First-principles data

According to r2SCAN, TmPt₂Si₂ [I4/mmm, no. 139] has a field gradient Vzz (Pt) of -3.79 ×10²¹ V/m², a field gradient's asymmetry (Pt) of 0.00 and a field gradient Vzz (Si) of -0.29 ×10²¹ V/m².

According to r2SCAN+SOC, electrons in Ba3Sc2TeO9 [P63mc] has a highest power factor over relaxation time (300 K) of 3.5 ×10¹⁰ W/(m K² s), a highest power factor over relaxation time (600 K) of 7.4 ×10¹⁰ W/(m K² s) and a highest power factor over relaxation time (900 K) of 9.0 ×10¹⁰ W/(m K² s).

According to DD-RSH-CAM, Ti on Al's site in AlN [F-43m] (remark: further charges may be stable) has a transition level below conduction band (+1/0) of 1.41 eV.

At the HSE06+SOC level, holes in Mo3Te2Se2S2 [P3m1] shows a highest power factor over relaxation time (300 K) of 0.86 ×10¹⁰ W/(m K² s), a highest power factor over relaxation time (600 K) of 1.4 ×10¹⁰ W/(m K² s) and a highest power factor over relaxation time (900 K) of 1.7 ×10¹⁰ W/(m K² s).

According to r2SCAN+rVV10 with HSE06 band edges, As replacing Se in Mg₂P₂Se₆ [R3̄, no. 148] has a transition level above valence band (+1/0) of 0.42 eV, a transition level below conduction band (+1/0) of 2.59 eV, a transition level above valence band (0/-1) of 1.20 eV and a transition level below conduction band (0/-1) of 1.81 eV.

According to r2SCAN+SOC, positive charge carriers (holes) in C₁₄H₂₆CdN₂O₁₂ [P1̄, no. 2] (remark: The holes are so heavy that they may hop rather than move in bands, which the calculation assumes) has a highest power factor over relaxation time (300 K) of 4.5 ×10¹⁰ W/(m K² s), a highest power factor over relaxation time (600 K) of 4.2 ×10¹⁰ W/(m K² s) and a highest power factor over relaxation time (900 K) of 3.8 ×10¹⁰ W/(m K² s).

According to r2SCAN, PtSi on AlGaSb2(001) has an interface energy of 0.37 J/m².

At the r2SCAN with HSE06 band edges level, Mg replacing In in Ag₂ScInO₄ [P3̄m1, no. 164] (in equilibrium with the competing phases the host would decompose into) (remark: further charges may be stable) shows a formation energy with Fermi level in mid gap of 0.46 eV.

At the r2SCAN level, Y₂Ni₃GaGe₄ [P4̄m2, no. 115] shows an elastic constant (C44) of 24.5 GPa.

At the r2SCAN+rVV10 level, Ba₂NiGa [R3m, no. 160] shows a states at the Fermi level per eV per atom of its element (Ba 5d) of 0.74, a states at the Fermi level per eV per atom of its element (Ni 3d) of 0.64, a states at the Fermi level per eV per atom of its element (Ga 4s) of 0.046 and a states at the Fermi level per eV per atom of its element (Ga 4p) of 0.88.

At the HSE06+SOC level, Zr₂NiP₂ [P6₃/mmc, no. 194] shows a undoped Seebeck coefficient (c, 300 K) of -7 μV/K.

According to r2SCAN, CrGeON [P4/mmm, no. 123] has a daylight through a 10 nm film of 58 %.

At the HSE06+SOC level, Ge2TeSe [R-3m] shows a undoped Seebeck coefficient with scattering by density of states (300 K) of 658 μV/K, a undoped Seebeck coefficient with scattering by density of states (600 K) of 378 μV/K and a undoped Seebeck coefficient with scattering by density of states (900 K) of 256 μV/K.

At the r2SCAN level, the 197Au Mössbauer effect in Pu₂TcAu [P4/mmm, no. 123] shows a quadrupole splitting (Au) of 0.20 mm/s, a field gradient Vzz (Au) of 1.92 ×10²¹ V/m² and a field gradient's asymmetry (Au) of 0.00.

According to r2SCAN+rVV10, GeTeSe [P1, no. 1] has a rms displacement along one axis at 298 K (Ge) of 0.125 Å, a rms displacement along one axis at 298 K (Te) of 0.137 Å and a rms displacement along one axis at 298 K (Se) of 0.146 Å.

At the r2SCAN level, Sc4RuIr2 [R-3m] shows a quadrupole coupling size (Ir) of 14.2 MHz and a highest NQR line (Ir) of 7.12 MHz.

At the r2SCAN+SOC level, TiCoSi [P-62m] shows an orbital moments (spins along c, Co) of 0.035 μB and an orbital moments (spins along a, Co) of 0.039 μB.

At the r2SCAN level, the 197Au Mössbauer spectrum of LaAuSn2 [Immm] shows a quadrupole splitting (Au) of 0.59 mm/s, a field gradient Vzz (Au) of 5.50 ×10²¹ V/m² and a field gradient's asymmetry (Au) of 0.15.

According to r2SCAN+rVV10 shifted to the HSE06 gap, KBrF [I4/mmm] has a Abbe number of 20.

According to r2SCAN, YNiIr₂B [P4/mmm, no. 123] has a field gradient Vzz (Ir) of -18.9 ×10²¹ V/m², a field gradient's asymmetry (Ir) of 0.70, a quadrupole coupling size (Ir) of 372 MHz and a highest NQR line (Ir) of 201 MHz.

At the r2SCAN+SOC level, BiCuP2Se6 [R-3] (remark: The undoped crystal's own electrons and holes change the coefficient by 10 μV/K or more up to 10¹⁸ per cm³ at 900 K, and the second set's often at heavier doping and lower temperature too. Those values hang on the gap, and on giving electrons and holes the same relaxation time. r2SCAN usually makes a gap too narrow) shows a undoped Seebeck coefficient (600 K) of -471 μV/K.

At the r2SCAN level, Y4Ni3Au [Pmm2] shows a field gradient Vzz (Au) of 21.0 ×10²¹ V/m², a field gradient's asymmetry (Au) of 0.83, a quadrupole coupling size (Au) of 278 MHz and a highest NQR line (Au) of 154 MHz.

According to r2SCAN with HSE06 band edges, an O interstitial in KErO₂ [R3̄m, no. 166] (in the growth limit that most favours this defect) has a formation energy with Fermi level at valence band top (charge +2) of 0.96 eV.

At the r2SCAN level, WPt₂Cu [P4/mmm, no. 123] shows a field gradient Vzz (W) of 3.75 ×10²¹ V/m², a field gradient Vzz (Pt) of 1.84 ×10²¹ V/m² and a field gradient's asymmetry (Pt) of 0.00.

At the r2SCAN with HSE06 band edges level, Ni replacing Ti in lead titanate (PbTiO₃) [C2/c, no. 15] (Wyckoff 4e, x = 0, y = 0.7, z = 0.25) (remark: further charges may be stable) shows a transition level above valence band (+4/+2) of 0.38 eV and a transition level below conduction band (+4/+2) of 3.47 eV.

When Ru2TiSi (Fm-3m) is measured, the band gap is 0.24 eV (polycrystal). At the GW (G₀W₀@HSE06) level, Ru₂TiSi [Fm3̄m, no. 225] shows a calculated band gap of 0.4 eV.

At the r2SCAN with HSE06 band edges level, C on O's site in InSiO3 [P-31m] (in the growth that favours it most) shows a formation energy with Fermi level at valence band top (charge +3) of 0.50 eV.

At the r2SCAN+SOC level, ordered In₀.₅Al₀.₅CrO₃ [R3, no. 146] shows a magnetic anisotropy constant of 0.020 MJ/m³ and a magnetic anisotropy energy of 0.0062 meV per magnetic atom.

At the HSE06+SOC level, KAuSe₂ [P4/mbm, no. 127] shows a undoped Seebeck coefficient (900 K) of -451 μV/K.

At the r2SCAN level, CrGeOS [P1, no. 1] shows a distance to the next valence band of its spin of 0.73 eV.

At the r2SCAN level, NiPt₃ [Pmm2, no. 25] shows a states at the Fermi level per eV per atom of its element (Ni 3d) of 1.04 and a states at the Fermi level per eV per atom of its element (Pt 5d) of 1.03.

According to r2SCAN, IrZnGe [P4/nmm] has a field gradient Vzz (Ir) of 2.74 ×10²¹ V/m², a field gradient's asymmetry (Ir) of 0.00, a quadrupole coupling size (Ir) of 54.0 MHz and a highest NQR line (Ir) of 27.0 MHz.